PET-OMAD-S (machine-learned potential) run on La2O2Se (P-3m1, No. 164) finished: volume = 20 Å³/atom; vs experiment: volume = 20.44 Å³/atom (diffraction)